Simulation summary

Task: estimate the rVV10 result for monoclinic C7H11NO4 [P2_1] (pressurized to 2 GPa) (remark: doubtful).
Answer: electron effective mass m* 4.24 mₑ

Q: What does GGA-PBEsol give for tetragonal CoNi2Pd intermetallic [P4/mmm] (-1% biaxial strain parallel to (001))?
A: The volume is 11.4 Å3/atom.

Q: What does SCAN give for Ta2Zn [Fmmm] (+1% uniaxial strain along [010])?
A: The N(E) within ~0.2 eV of EF is 0.715 states/eV per atom and the Fermi velocity averaged over the Fermi surface is 4.750 10⁵ m/s.

Q: What does r2SCAN+D3(BJ) give for monoclinic C5H13Cl3N2Zn [P2_1] (pressurized to 2 GPa)?
A: The volume is 9.7 Å3/atom.
As measured, C5H13Cl3N2Zn (P21) at ambient pressure has a volume of 11.21 Å³/atom (293 K, diffraction).

Q: What does LAK give for Ni6CuAu [P2/m]?
A: The N(E) within ~0.2 eV of EF is 0.705 states/eV per atom, the spin polarization ratio near the Fermi energy is -58.84 % and the largest local magnetic moment (spin contribution) is 0.842 Bohr magnetons.

Q: What does GGA-PBEsol give for Fe2Ni9Sn [P4/mmm]?
A: The volume is 11.2 Å3/atom.

Q: What does optB88-vdW give for monoclinic CdTeSe2 [C2/m]?
A: The incompressibility is 46 GPa.

Q: What does r2SCAN+D3(BJ)-ATM+SOC give for Pt2Pd3Si4 [P3m1] (at 10 GPa)?
A: The volume is 15.0 Å3/atom.

Q: What does CHGNet 0.3.0 (machine-learned potential) give for Fe6C3N2 [R-3m] (at 6 GPa)?
A: The volume is 9.0 Å3/atom.

Task: estimate the M06-SX result for trigonal NiAgCuAl5 intermetallic [P3m1].
Answer: N(E) within ~0.2 eV of EF 0.186 states/eV per atom

Q: What does r²SCAN give for tetragonal cadmium lead selenide (CdPb4Se5) [I4/mmm]?
A: The electron effective mass m* is 0.21 mₑ.

Task: estimate the PET-OMAD-S (machine-learned potential) result for CsNa2Cl3 [P-3m1].
Answer: ΔEf -1.85 eV/atom

Q: What does SevenNet-0 (machine-learned potential) give for trigonal Co3CuIn2 intermetallic [P3m1]?
A: The volume is 14.9 Å3/atom.

Task: estimate the GGA-PBEsol result for Cs2HgSe2 [C2/m] (+2.4% biaxial strain in the (001) plane, other dimensions held).
Answer: mean nearest-neighbor separation 2.953 Å, min. Hg–1NN distance 2.438 Å and d_max from Hg to its first coordination shell 2.438 Å

Task: estimate the MN15 result for tetragonal potassium gallium telluride (KGaTe2) [I-42d].
Answer: calculated band gap 3.11 eV

Q: What does LAK give for tetragonal tungsten chromium oxide (WCrO6) [P4/nmm] (remark: doubtful: it includes the strain energy of another functional's geometry)?
A: The ΔEf is -1.81 eV/atom.